First-principles data

r2SCAN run on tetragonal ordered GaAs₀.₂₅Sb₀.₇₅ [No. 115], in the unit cell of Al₄AsSb₃ finished: theoretical VBM–CBM gap = 0.18 eV [experimental value: unstrained GaAs0.25Sb0.75 (alloy, F-43m): band gap 0.68 eV (polycrystal, 300 K, optical)]
vdW-DF-C09 run on rhombohedral La₂STe₂ [No. 166] finished: theoretical VBM–CBM gap = 0.66 eV
HSE06+D3(BJ) run on monoclinic ordered In₂Se₂.₅S₀.₅ [No. 8] finished: theoretical VBM–CBM gap = 1.07 eV
PBEsol+DMFT run on monoclinic RuSi₂Ti₂ [No. 12] finished: theoretical VBM–CBM gap = 0.00 eV
HSE06+D3(BJ) run on HfSnSe2Te2 [P-3m1], -2.4% uniaxial strain along [0001] finished: theoretical VBM–CBM gap = 0.00 eV
r2SCAN run on trigonal C₆MoRuSi₄ [No. 156] finished: theoretical VBM–CBM gap = 0.00 eV
MN12-SX run on fergusonite LaNbO₄ [No. 15] finished: theoretical VBM–CBM gap = 5.39 eV [experimental value: optical gap 4.35 eV (from a fit that allows for excitons, at an unstated temperature, by diffuse reflectance, on a powder)]
HSE06 run on MgZrPd2 [P4/mmm] finished: theoretical VBM–CBM gap = 0.00 eV